Task: estimate the r2SCAN result for Ag2CuTaS4 (P-42m).
Answer: formation energy per atom -0.64 eV/atom

Q: What does r2SCAN+rVV10 give for Sr2BiAlO6 (P21/c)?
A: The formation energy per atom is -2.56 eV/atom.

Q: What does r2SCAN give for trigonal Ni$_2$Al$_2$Si (P$\bar{3}$m1)?
A: The formation energy per atom is -0.59 eV/atom.

Q: What does r2SCAN+rVV10 give for rhombohedral Bi$_8$Se$_9$ (R$\bar{3}$m)?
A: The formation energy per atom is -0.38 eV/atom.
As measured, it has a formation enthalpy of -500 kJ/mol (powder, 298 K, EMF of concentration cells).

Task: estimate the r2SCAN result for orthorhombic MgZnSiO$_4$ (I2$_1$2$_1$2$_1$).
Answer: formation energy per atom -2.64 eV/atom

Q: What does r2SCAN give for BiB3O6 (Pca21)?
A: The formation energy per atom is -2.31 eV/atom.

Q: What does r2SCAN give for Cu3PSe4 (Pmn21)?
A: The formation energy per atom is -0.21 eV/atom.

Task: estimate the r2SCAN+rVV10 result for Al3SbTe2Se (Pc).
Answer: formation energy per atom -0.55 eV/atom

Q: What does r2SCAN+U give for monoclinic KCu$_7$W$_8$O$_{32}$ (C2)?
A: The formation energy per atom is -1.74 eV/atom.

Task: estimate the HSE06 result for triclinic BiSbClF$_7$ (P$\bar{1}$).
Answer: formation energy per atom -2.21 eV/atom

Task: estimate the r2SCAN result for LiGa4Al12As16 (I-43m).
Answer: formation energy per atom -0.55 eV/atom

Task: estimate the r2SCAN result for tetragonal LiCuMgSiS$_4$ (I$\bar{4}$).
Answer: formation energy per atom -1.09 eV/atom

Task: estimate the r2SCAN result for trigonal BaLaAuZnSi$_2$ (P3m1).
Answer: formation energy per atom -0.71 eV/atom

Task: estimate the HSE06 result for orthorhombic ordered Mg$_{0.5}$Zn$_{0.5}$Ta$_2$O$_6$ (Cmmm).
Answer: formation energy per atom -2.81 eV/atom

Task: estimate the r2SCAN result for Y3Nb6C8 (P-31m).
Answer: formation energy per atom -0.55 eV/atom

Q: What does PBEsol give for orthorhombic YNiGe (Pnma)?
A: The formation energy per atom is -0.86 eV/atom.

Task: estimate the r2SCAN result for tetragonal ZrNi$_2$P$_2$ (I4/mmm).
Answer: formation energy per atom -0.91 eV/atom

Task: estimate the r2SCAN result for orthorhombic ZnAl$_2$Te$_4$ (Pmn2$_1$).
Answer: formation energy per atom -0.57 eV/atom

Task: estimate the r2SCAN result for orthorhombic Mn$_8$Ge (Cmcm).
Answer: formation energy per atom -0.04 eV/atom

Q: What does r2SCAN give for orthorhombic PaPt (Cmcm)?
A: The formation energy per atom is -0.95 eV/atom.

Task: estimate the r2SCAN+rVV10 result for monoclinic Al$_7$Sb$_2$Te$_8$ (C2).
Answer: formation energy per atom -0.43 eV/atom

Task: estimate the HSE06 result for monoclinic BaBiO$_3$ (C2/m).
Answer: formation energy per atom -1.78 eV/atom

Task: estimate the r2SCAN result for tetragonal ScGeO (P4/nmm).
Answer: formation energy per atom -2.25 eV/atom

Task: estimate the r2SCAN+rVV10 result for trigonal CsY$_{21}$B$_{28}$Cl$_{14}$ (P$\bar{3}$).
Answer: formation energy per atom -1.23 eV/atom